First-principles data

Formula & Symmetry & Functional & Result & measured \\
\hline
YIr$_2$GaB & No. 63 & r²SCAN & average volume per atom 16.3 Å³ per atom & - \\
La$_2$Rh$_6$SnB & No. 166 & r²SCAN & plasma frequency 3.13 eV; Fermi-surface rms average of v$_F$ 3.28 ×10⁵ m/s; product of resistivity and mean free path 18.3 ×10⁻¹⁶ Ω m²; plasma frequency along the direction where it is lowest 2.52 eV; highest plasma frequency ω$_p$ in any direction 3.39 eV; best-axis ρλ 16.2 ×10⁻¹⁶ Ω m² & - \\
In$_3$Ga$_4$Sn$_2$ & No. 2 & r²SCAN & volume-normalized absorption cross section of a small nanosphere in water (400–700 nm) 5.9 μm²/μm³; volume-normalized absorption cross section of a small nanosphere in water (700–1350 nm) 1.6 μm²/μm³ & - \\
La$_2$Ni$_3$ZnP$_4$ & No. 115 & r²SCAN & band center ε_3d − E$_F$ of occupied Zn states -8.38 eV; phosphorus 3p occupation number per atom 3.8; band center ε_3p − E$_F$ of occupied P states -4.38 eV & - \\
C$_{15}$H$_{17}$NO & No. 4 & HSE06 & calculated minimum direct band gap 4.89 eV; calculated E$_g$ (with SOC) 4.83 eV & - \\
Rb$_5$CuO$_2$Te & No. 123 & r²SCAN+rVV10 & average volume per atom 32.0 Å³ per atom & - \\
Sr2PdPt3Ga4 & P-4m2 & r²SCAN & magnitude of the Pd quadrupole coupling constant 168 MHz; highest-frequency Pd NQR line 50.5 MHz & - \\
MgSO$_3$·6H$_2$O & No. 146 & r²SCAN+rVV10 & electron effective mass m* 0.91 m0 & - \\
ordered Ge$_{0.4375}$Si$_{0.5625}$ & No. 1 & r²SCAN shifted to the HSE06 gap & calculated optical absorption onset relative to E$_g$ 1.31 eV; direct absorption edge (α = 10 μm⁻¹) 2.71 eV; optical absorption coefficient for vertical transitions at a wavelength of 589 nm 0.42 per μm; ideal PCE at 0.5 μm absorber thickness (direct transitions only) 8.7 % & - \\
Ta$_5$Nb$_4$W & No. 123 & r²SCAN & tantalum 5d occupation number per atom 3.9; band center ε_5d − E$_F$ of occupied Ta states -1.73 eV; niobium 4d occupation number per atom 4.3; band center ε_4d − E$_F$ of occupied Nb states -1.70 eV; tungsten 5d occupation number per atom 5.0; band center ε_5d − E$_F$ of occupied W states -2.02 eV & - \\
yttrium hydride oxide & No. 166 & r²SCAN+SOC & r2SCAN+SOC band gap 3.36 eV & YHO (fcc): optical gap 3.6 eV (film, direct allowed transitions, approximate value) \\
SrScBi$_3$ & No. 57 & r²SCAN+rVV10 & average volume per atom 31.5 Å³ per atom & - \\
KBa$_2$Ta$_3$O$_{10}$ & No. 123 & r²SCAN+SOC & r2SCAN+SOC band gap 2.53 eV & KBa2Ta3O10 (phase not stated): band gap 3.5 eV (powder) \\
Fe$_2$AlSi & No. 123 & r²SCAN & mean Fe spin magnetic moment including the spin polarization it induces 0.19 μB & - \\
CaTiIr$_2$ & No. 123 & r²SCAN & calculated energy gap 0.00 eV & - \\
Ni2B & I4/mcm & r²SCAN & shear modulus G 114 GPa; E 300 GPa; Poisson ratio 0.32; calculated density 8.32 g/cm³; bulk modulus under hydrostatic loading 276 GPa; universal elastic anisotropy (A$_U$) 0.14 & density 8.03 g/cm³ (X-ray), bulk modulus 236.8 GPa (powder, high-pressure X-ray diffraction) \\